How well do first-principles methods describe CsNaSe (P4/nmm)?

Lattice constant a. In the lab it is 4.99 Å (diffraction). Calculations give 5.03 Å with GGA-PBE, 4.989 Å with r²SCAN and 5.093 Å with GGA-PBEsol.

Lattice constant c. In the lab it is 8.087 Å (diffraction). Calculations give 8.228 Å with GGA-PBE, 8.125 Å with r²SCAN and 8.515 Å with GGA-PBEsol.

Volume. Experiment gives 33.56 Å³/atom (diffraction). Calculations give 33.84 Å³/atom with HSE, 35.76 Å³/atom with WC, 33.72 Å³/atom with r²SCAN, 34.68 Å³/atom with GGA-PBE, 34.39 Å³/atom with MACE-MPA-0 (machine-learned potential), 30.45 Å³/atom with PET-OMAD-S+D3(BJ) (machine-learned potential), 43.75 Å³/atom with revPBE, 32.8 Å³/atom with TM, 38.39 Å³/atom with PET-MAD-S 1.6 (machine-learned potential), 32.63 Å³/atom with PET-OMAD-S (machine-learned potential), 32.6 Å³/atom with GGA-PBEsol, 30.6 Å³/atom with DFT-LDA, 40.99 Å³/atom with PET-OMat-S (machine-learned potential) and 32.8 Å³/atom with r2SCAN+rVV10.